{"compound": "CoTeS₂", "space_group": "#166", "method": "MACE-MPA-0 (machine-learned potential)", "formation energy per atom [eV atom⁻¹]": -0.21}
{"compound": "Cs2PtF6", "space_group": "P-3m1", "method": "LDA", "formation energy per atom [eV atom⁻¹]": -2.49}
{"compound": "Zr₂Al₃", "space_group": "#83", "method": "HSE06", "remark": "doubtful: it includes the strain energy of another functional's geometry", "formation energy per atom [eV atom⁻¹]": -0.55, "measured": "Zr2Al3 (orthorhombic Zr2Al3 type (oF40), Fdd2): formation enthalpy -298 kJ/mol (298 K, solution calorimetry in liquid Al)"}
{"compound": "Cu₂CoRhAl₇", "space_group": "#5", "method": "PET-OMat-S (machine-learned potential)", "formation energy per atom [eV atom⁻¹]": -0.38}
{"compound": "HfTiGe", "space_group": "#189", "method": "BEEF-vdW", "remark": "doubtful: it includes the strain energy of another functional's geometry", "formation energy per atom [eV atom⁻¹]": -0.66}
{"compound": "Zn₂Sn₂PBiSb₂", "space_group": "#5", "method": "PBEsol", "formation energy per atom [eV atom⁻¹]": -0.01}
{"compound": "LaScCu4", "space_group": "P6/mmm", "method": "PBEsol", "formation energy per atom [eV atom⁻¹]": -0.20}
{"compound": "Co₂PdSi₂", "space_group": "#127", "method": "PET-OMat-S (machine-learned potential)", "formation energy per atom [eV atom⁻¹]": -0.53}
{"compound": "Fe₁₂PdPt₃", "space_group": "#229", "method": "MACE-MPA-0 (machine-learned potential)", "formation energy per atom [eV atom⁻¹]": -0.04}
{"compound": "Ni₆GeTe₂", "space_group": "#107", "method": "optPBE-vdW", "remark": "doubtful: it includes the strain energy of another functional's geometry", "formation energy per atom [eV atom⁻¹]": -0.14}
{"compound": "ordered Sr₀.₅Ca₀.₅TiF₆", "space_group": "#166", "method": "RPA@r2SCAN", "formation energy per atom [eV atom⁻¹]": -3.70}
{"compound": "Zr₃CuP", "space_group": "#63", "method": "HSE06", "formation energy per atom [eV atom⁻¹]": -0.68}